Computed values

GGA-PBEsol run on BaYCrNiO5 (P4mm) finished: theoretical Eg = 0.00 eV
PET-OMat-S (machine-learned potential) run on ZrPtNi3Pd (Cc) finished: G_Hill = 83.47 GPa, Young's modulus (Voigt–Reuss–Hill average) = 218.5 GPa, maximum zone-centre phonon frequency ω_max of the modelled cell = 359.9 cm⁻¹, ΔE vs. R3m order = -4.297 meV/atom, νH = 0.309, polycrystalline longitudinal sound velocity = 5.159 km/s
r2SCAN meta-GGA run on HfTiGe (P4/nmm) finished: density of states within about 0.2 eV of the Fermi energy = 0.757 states/eV per atom
HSE06+BSE run on high-temperature BaSiO3, +1.2% isotropic strain within the (001) plane finished: 589 nm reflectivity = 7.733 %, n(589 nm) = 1.770 [lab value: unstrained BaSiO3 (P212121): refractive index = 1.67]
SevenNet-0 (machine-learned potential) run on ScHfPd4Si2 (Amm2) finished: compression modulus = 155 GPa
PET-MAD-S 1.6 (machine-learned potential) run on NiO2 (I41/amd) (remark: doubtful: it includes the strain energy of another functional's geometry) finished: relative energy E_rel (reference: P-3m1 structure) = 245.2 meV/atom
HSE06+D3(BJ) run on C10H12P2O4 (P-1) finished: theoretical direct band gap = 4.852 eV, directionally averaged hole effective mass (harmonic mean) = 2.223 m0
PET-OMAD-S (machine-learned potential) run on Hf9Ni11 (I4/m), at 6 gigapascals finished: average volume per atom = 14.6 Å3/atom
GGA-PBEsol run on MgLi2SiS2Se2 (Pm), Pm configuration, 58% heteroatomic pairs (remark: doubtful) finished: directionally averaged hole effective mass (harmonic mean) = 1.291 m0
WC run on γ-TaNO, -0.8% isotropic strain within the (100) plane finished: theoretical direct band gap = 2.371 eV [lab value: unstrained TaNO (C2/m): smallest direct gap = 2.59 eV (powder, optical)]
HSE06 hybrid DFT run on Au2CuAlTe4 (Aem2), at 0.5 gigapascals finished: density of states within about 0.4 eV of the Fermi energy = 0.450 states/eV per atom
HSE06 hybrid DFT run on AgAlTe2 (I-42d), at 3 GPa finished: average volume per atom = 29.1 Å3/atom [lab value: AgAlTe2 (I-42d) at ambient pressure: volume = 29.31 Å³/atom (diffraction)]